Calculated properties

Q: What does DFT-LDA give for ordered Hg0.5Zn0.5Se [R3m, no. 160]?
A: The density is 7.093 g/cm³, the mean distance to the nearest neighbour is 2.473 Å, the lattice constant a is 4.111 Å, the lattice constant c is 20.35 Å and the mean distance from the Se site to its 4 nearest neighbours is 2.531 Å.

Task: estimate the PET-OMat-S (machine-learned potential) result for Fe7Ni [C2/m].
Answer: bulk modulus 140 GPa

Task: estimate the revTPSS result for KSrNbTaO6 [F-43m, no. 216].
Answer: density of states within about 0.2 eV of the Fermi level 0.170 states/eV per atom

Task: estimate the DFT (PBE) result for rock-salt AgCl (+1.5% isotropic strain within the (110) plane).
Answer: lowest optical phonon at the zone centre (negative if imaginary) 73.67 cm⁻¹, mean electronic relative permittivity 4.924 and long-wavelength refractive index (mean over directions) 2.219
In experiments on unstrained AgCl (Fm-3m), the electronic permittivity is 3.97 and the refractive index is 2 (rounded).

Task: estimate the PBE0@PBE result for GaAlS3 [Cc] (-1.5% biaxial strain in the (001) plane).
Answer: calculated band gap 4.1 eV

Q: What does SevenNet-l3i5 (machine-learned potential) give for PbSn4Se5 [I4/mmm, no. 139]?
A: The energy of formation is -0.5 eV/atom.

Task: estimate the revTPSS result for NaBiRu2O6 [P4mm, no. 99] (remark: doubtful).
Answer: net moment 0.1 μB/atom

Task: estimate the PBEsol+D3 result for Ga2Al2NP3 [Fmm2, no. 42] (remark: doubtful: it includes the strain energy of another functional's geometry).
Answer: energy relative to the C2 order -0.114 meV/atom

Q: What does r²SCAN+rVV10 give for LiFeHf2O6 [R3] (remark: doubtful: it includes the strain energy of another functional's geometry)?
A: The energy of formation is -3.0 eV/atom.

Q: What does DFT (PBE) give for LiTaF6 [R-3, no. 148]?
A: The density is 3.997 g/cm³, the mean distance to the nearest neighbour is 1.940 Å, the lattice constant a is 5.618 Å, the lattice constant c is 13.77 Å and the mean distance from the Ta site to its 6 nearest neighbours is 1.925 Å.
Experimentally, it has a = 5.32, c = 13.618 Å (299 K, synchrotron powder XRD).

Task: estimate the DFT (PBE) result for WMoS3Se [P3m1, no. 156] (remark: doubtful: it includes the strain energy of another functional's geometry).
Answer: energy of formation -0.8 eV/atom

Task: estimate the GLLB-SC result for GaPO4 [I-4, no. 82].
Answer: mean electron mass 0.62 m_e

Task: estimate the DFT (PBE) result for Pb3SnTi2O9 [Pmm2, no. 25] (+2.4% isotropic strain within the (010) plane).
Answer: longest distance from Pb to its first shell of neighbours 2.954 Å and strain normal to the (010) plane -1.741 %

Task: estimate the PET-OMat-S+D3(BJ) (machine-learned potential) result for 1T-HfS2 (+0.8% isotropic strain within the (0001) plane).
Answer: volume 22 Å³/atom

Task: estimate the PBE+D3 result for EuGe2-type BaSi2 (+1.5% shear, axes [11-20] and [0001]).
Answer: density of states within about 0.2 eV of the Fermi level 0.264 states/eV per atom, energy relative to the unstrained cell 0.892 meV/atom and shear stress 0.748 GPa

Task: estimate the r2SCAN meta-GGA result for CsSnCl2Br perovskite [P4/mmm, no. 123] (+2% isotropic strain within the (001) plane).
Answer: energy relative to the unstrained cell 4.912 meV/atom and mean in-plane stress, positive in tension 1.133 GPa

Q: What does DFT (PBEsol) give for Hf3NbN4 [C2/m, no. 12] (+1.2% isotropic strain within the (010) plane)?
A: The lattice constant a is 10.57 Å, the lattice constant b is 3.128 Å, the lattice constant c is 5.583 Å, the density is 12.52 g/cm³, the mean distance to the nearest neighbour is 2.226 Å and the shortest distance from N to its first shell of neighbours is 2.215 Å.

Q: What does MACE-MPA-0 (machine-learned potential) give for MgCdNF [P3m1]?
A: The volume is 16 Å³/atom.

Q: What does DFT (PBEsol) give for TiNb2TaSi4 [Pmm2] (+2% uniaxial strain along [100], other dimensions held)?
A: The density of states within about 0.2 eV of the Fermi level is 0.486 states/eV per atom, the energy relative to the unstrained cell is 4.157 meV/atom and the uniaxial stress, positive in tension is 4.324 GPa.

Q: What does r2SCAN meta-GGA give for β-NaHSO4 (remark: doubtful)?
A: The hole mass (harmonic mean over directions) is 8.283 m_e.

Task: estimate the DFT (PBEsol) result for a sheet of MoTe2 (-1.6% uniaxial strain in its plane, at right angles to a shortest lattice vector).
Answer: electron affinity 3.7 eV

Q: What does GLLB-SC give for SiC [P3m1] (+1.2% biaxial strain in the (10-10) plane)?
A: The calculated smallest direct gap is 4.014 eV.
Measurements on unstrained SiC (cubic, F-43m) find a smallest direct gap of 6.0 eV (300 K).

Q: What does DFT-LDA give for La2MnSb4 [P-4m2, no. 115] (+3.6% shear, axes [100] and [001])?
A: The density of states within about 0.4 eV of the Fermi level is 0.447 states/eV per atom and the largest spin moment on one atom is 3.578 μB.

Q: What does vdW-DF give for ordered Hf0.5Zr0.5O2 [P-4m2, no. 115] (3 GPa)?
A: The volume is 12 Å³/atom.

Q: What does r²SCAN+D3(BJ) give for Ta2WMoS8 [Cm, no. 8] (+1.6% isotropic strain within the (001) plane)?
A: The volume is 19 Å³/atom.

Task: estimate the DFT (PBEsol) result for cubic perovskite CsSnF3.
Answer: density 4.884 g/cm³, mean distance to the nearest neighbour 2.554 Å, lattice constant a 4.717 Å and mean distance from the Sn site to its 6 nearest neighbours 2.358 Å

Task: estimate the MACE-MPA-0 (machine-learned potential) result for AuAg2Cu2In7 [P2].
Answer: volume 21 Å³/atom

Q: What does PET-MAD-S 1.6 (machine-learned potential) give for PbCd2S3 [Cmmm, no. 65]?
A: The energy of formation is -0.5 eV/atom.

Task: estimate the DFT (PBE) result for ordered Mg0.5Zn0.5O [Cmmm, no. 65] (+1.6% isotropic strain within the (001) plane).
Answer: lattice constant a 7.994 Å, lattice constant b 8.017 Å, lattice constant c 3.253 Å, density 3.877 g/cm³, mean distance to the nearest neighbour 1.977 Å and shortest distance from O to its first shell of neighbours 1.965 Å

Q: What does GW (G0W0@PBEsol) give for cubic PbTiO3 (remark: doubtful: the step to a band edge, which was taken from another method's bands, may not hold here)?
A: The calculated band gap is 3.1 eV.

Q: What does DFT (PBEsol) give for Ti4Nb3Al9 [P4/mmm, no. 123] (-3% isotropic strain within the (001) plane)?
A: The volume is 15 Å³/atom.

Q: What does MACE-MPA-0+D3(BJ) (machine-learned potential) give for B2AsSb [R3m, no. 160] (uniaxial strain ε = -1% along [0001])?
A: The volume is 16 Å³/atom.